DFT results

We ran DFT-r2SCAN on cubic cadmium peroxide (biaxially strained by -2.4% in the (110) plane) and found that its calculated density is 6.525 g/cc, its mean distance to the closest neighbouring atom is 1.744 Å, its shortest Cd–neighbor distance in the first coordination shell is 2.258 Å, its distance from Cd to its farthest first-shell neighbor is 2.316 Å and its (110) out-of-plane strain is 2.877 %.
When α-magnesium metal (under uniaxial strain of -3.6% in the [11-20] direction) is calculated with EAM (force field), the strain energy is 5.015 meV atom⁻¹ and the uniaxial normal stress (compression negative) is -1.839 GPa.
When InGaSSe2 (Cc) is calculated with DFT-PBEsol, the volume is 25 Å^3/atom.
When RhPd (P-6m2) is calculated with TM, the volume is 14 Å^3/atom.
When MgZrRuAg (P4mm) is calculated with DFT-HSE06, the theoretical band-gap energy is 0.0 eV.
We ran DFT-r2SCAN on Cd2Ge2P3Sb (C2) (remark: without LO-TO splitting) and found that its ω_max(Γ) is 364 cm⁻¹.
When CuGaW2O6 (R3) (under biaxial strain of +1.6% in the (0001) plane, other dimensions fixed) is calculated with rev-vdW-DF2, the mean density of states in a window of roughly ±0.2 eV centred on E_F is 0.543 states/eV per atom.
When K2CaCdSb2 (P-4m2) is calculated with DFT-r2SCAN (remark: doubtful), the hole effective mass m_h* harmonically averaged over directions is 0.393 m₀.
When MgScPtAu (F-43m) is calculated with HISS, the mean density of states in a window of roughly ±0.2 eV centred on E_F is 0.384 states/eV per atom, the mean Fermi velocity ⟨v_F⟩ is 10.33 10⁵ m/s, the G_VRH is 41.58 GPa, the Hill-averaged Young's modulus is 111.6 GPa, the elastic tensor component C11 is 152.1 GPa and the elastic tensor component C12 is 100.4 GPa.
We ran N12 on LiNbOsPb (F-43m) (remark: doubtful) and found that its ε_∞ (isotropic average) is 27.64 and its mean long-wavelength refractive index is 5.257.
When Ti3Al5 (Pmmm) is calculated with DFT-r2SCAN, the volume is 16 Å^3/atom.
When Na2TiTeO6 (R3) (biaxially strained by -0.8% in the (0001) plane) is calculated with DFT-r2SCAN, the volume is 12 Å^3/atom.
We ran DFT-r2SCAN on Ca3As2P (P-62m) and found that its lattice constant a is 7.780 Å, its cell length c is 5.848 Å, its calculated density is 3.262 g/cc, its mean distance to the closest neighbouring atom is 2.705 Å, its shortest As–neighbor distance in the first coordination shell is 2.543 Å and its distance from As to its farthest first-shell neighbor is 2.543 Å.
We ran OFR2 on Li4HfS4 (I-42m) and found that its hole effective mass m_h* harmonically averaged over directions is 1.521 m₀.
When PdAu2Zn2 (R-3m) (at a pressure of 4.5 GPa) is calculated with DFT-r2SCAN, the theoretical band-gap energy is 0.0 eV.
When ordered In0.5Ga0.5S (C2/c) is calculated with DFT-PBEsol, the electron band mass is 0.30 m₀.
We ran DFT-HSE06 on ordered Sn0.375Ge0.25Si0.375 (Cm) and found that its theoretical band-gap energy is 0.5 eV.
When hexagonal dicobalt germanide is calculated with HSE12, the mean density of states in a window of roughly ±0.2 eV centred on E_F is 0.413 states/eV per atom.
We ran DFT-HSE06 on Ba2LuPO6 (Fm-3m) (at the lattice parameters of Ba2LuSbO6) and found that its theoretical band-gap energy is 4.4 eV.
We ran HISS on Nb4GePN2 (P-6m2) and found that its theoretical band-gap energy is 0.0 eV.
When MgO (Fm-3m) is measured, the volume is 9.35 Å³/atom (300 K, diffraction). We ran rigid-ion Morse (force field) on B3 magnesia and found that its volume is 12 Å^3/atom.
When La2PdSi3 (Pmm2) is calculated with DFT (LDA), the mean density of states in a window of roughly ±0.2 eV centred on E_F is 0.467 states/eV per atom.
We ran HSE06+D3(BJ) on CdI2-type vanadium ditelluride (biaxially strained by -3% in the (0001) plane) and found that its net magnetization is 0.5 μ_B/atom.
When ScFeB2O6 (R-3) is calculated with DFT-HSE06 (remark: not the ground state; without LO-TO splitting), the ω_max(Γ) is 1254 cm⁻¹.